First-principles data

In the lab, GeSe (Pnma) shows a volume of 22.57 Å³/atom (diffraction). r²SCAN+D4 predicts that GeSe in #40 has a volume of 24.3 Å³ per atom.

r2SCAN gives Sc3HfP4 in #65 a volume of 18.5 Å³ per atom.

PBEsol predicts that NaYHf8C2N8 in P2/m has a volume of 12.0 Å³ per atom.

r2SCAN gives La2BeB7 in #26 a volume of 12.0 Å³ per atom.

Experiment gives ThMg2 (Fd-3m) a volume of 26.23 Å³/atom (diffraction). r2SCAN predicts that ThMg2 in #227 has a volume of 26.1 Å³ per atom.

r2SCAN gives Ta2Mo2C3 in #12 a volume of 11.9 Å³ per atom.

As measured, ZnGeP2 (I-42d) has a volume of 20.05 Å³/atom (diffraction). r2SCAN predicts that ZnGeP2 in #82 has a volume of 19.9 Å³ per atom.

r2SCAN gives Pr4Ru3Rh12Hg9B8 in #189 a volume of 16.3 Å³ per atom.

r2SCAN predicts that Lu6Nb2C7 in Fm-3m has a volume of 14.2 Å³ per atom.

r2SCAN predicts that BiNb3O9 in #11 has a volume of 12.9 Å³ per atom.

r²SCAN+rVV10 predicts that Be3SiPS2Cl3 in #24 has a volume of 18.1 Å³ per atom.

r2SCAN gives Ti3Cd2B4 in P-3m1 a volume of 12.2 Å³ per atom.

r2SCAN gives Tl3Al5O12 in #230 a volume of 11.0 Å³ per atom.

r²SCAN+rVV10 predicts that LiCuGaAlS4 in #82 has a volume of 18.8 Å³ per atom.

r2SCAN predicts that NiRh2 in #71 has a volume of 12.8 Å³ per atom.

r²SCAN+rVV10 gives ZnSnS2Cl2 in #164 a volume of 22.3 Å³ per atom.